Simulation summary

## Ta3AsO10 in P1
DD-r2SCANH with spin-orbit coupling results
lowest direct band-to-band transition energy minus band gap in DD-r2SCANH: 0.18 eV

## YCoSi2 in Cmcm
r2SCAN results
atomic volume: 16.1 Å3/atom

## HfCo₂Si₂ (hafnium cobalt silicide) in I4/mmm
r2SCAN results
atomic volume: 13.1 Å3/atom

## Ac-Th-Ru compound AcTh₂Ru₃ in Pmmn
r2SCAN results
G: 27 GPa
Young's modulus E: 73 GPa

## Ni₂B (nickel boride) in Fm3̄m
r2SCAN results
G: 83 GPa
Young's modulus E: 224 GPa

## Hg2HfBr6 in P-1
r2SCAN+rVV10 results
magnetic moment per atom: 0.00 μB/atom

## TlZnScSe₃ (thallium zinc scandium selenide) in Cmcm
HSE06 results
atomic volume: 25.7 Å3/atom

## Ti-Ni-Cu compound TiNiCu₂ in I4/mmm, (001)-oriented surface, nonmagnetic calculation
r2SCAN results
surface energy per unit area: 2.05 J/m²

## tetragonal RbCdF₃
r2SCAN+U, scaled to measurement results
photoluminescence (PL) emission energy of divalent manganese from r2SCAN with a Hubbard U correction: 2.17 eV

## RhTaO₄ (rhodium tantalum oxide) in P2/c
r2SCAN results
formation energy from the elements: -2.19 eV/atom

## Ir-Cu compound IrCu in P6₃/mmc, nonmagnetic calculation
r2SCAN results
formation energy from the elements: 0.07 eV/atom

## AlSi2S in P-3m1
HSE06 results
formation energy from the elements: -0.48 eV/atom

## Pm₃₀MgN₃₀S in R3̄
HSE06 results
remark: 4f levels left out
theoretical bandgap: 0.84 eV

## ZrSn₂O₆ (zirconium tin oxide) in P3̄1m, (101̄1)-oriented surface
r2SCAN results
ionization energy: 7.23 eV

## Sr₂₉La₂O₃₂ (strontium lanthanum oxide) in I4/mmm, (100)-oriented surface
r2SCAN results
surface energy per unit area: 0.63 J/m²

## Sc₅N₄ (scandium nitride) in R3̄m
r2SCAN results
magnetic moment per atom: 0.00 μB/atom

## Ta-Re compound Ta₄Re in I4/m
r2SCAN results
magnetic moment per atom: 0.00 μB/atom

## AcCuSb2 in I4/mmm, (112) surface
r2SCAN+rVV10 results
vacuum work function: 3.71 eV

## NaTbMgZr2B5 in R-3m
r2SCAN+rVV10 results
crystal density: 5.03 g/cm³
E_compound − E_competing phases: 41 meV/atom
total DOS at the Fermi energy: 0.26 per eV per atom

## In₂(CN₂)₃ in R3̄c
r2SCAN+rVV10 results
bulk modulus: 81 GPa

## MgAl2N2 in P63/mmc, neutral N vacancy, N-rich
r2SCAN results
E_f: 4.78 eV

## Ni-Pt-Ga compound NiPt₆Ga₂ in C2/m
r2SCAN results
magnetic moment per atom: 0.00 μB/atom

## Na₂ScInS₄ (sodium scandium indium sulfide) in P2/m
r2SCAN+rVV10 results
G: 36 GPa
Young's modulus E: 89 GPa

## AgInTe₂ (silver indium telluride) in I4̄2d
r2SCAN+rVV10 results
bulk modulus: 45 GPa
measured: bulk modulus = 34.01 GPa (powder)

## ordered Ba₀.₇₅Sr₀.₂₅Al₂ in R3m
r2SCAN results
magnetic moment per atom: 0.00 μB/atom

## Hf₃Nb₆C₈ (hafnium niobium carbide) in P3̄1m
r2SCAN results
formation energy from the elements: -0.85 eV/atom

## Mo₆Ni₃GaN₂ (molybdenum nickel gallium nitride) in P2₁
r2SCAN results
formation energy from the elements: -0.32 eV/atom

## Ag₂HgSnTe₄ (silver mercury tin telluride) in I4̄
r2SCAN+rVV10 results
atomic volume: 33.4 Å3/atom

## AlSnTaO₆ (aluminum tin tantalum oxide) in P4₂nm
r2SCAN results
G: 122 GPa
Young's modulus E: 311 GPa

## Ca₄ZrN₄ (calcium zirconium nitride) in I4/m
r2SCANh results
theoretical bandgap: 0.00 eV

## Ge₂B₂O₅ in C2/c
HSE06 results
magnetic moment per atom: 0.00 μB/atom

## Na3AuO2 in P42/mnm
r2SCAN results
bulk modulus: 45 GPa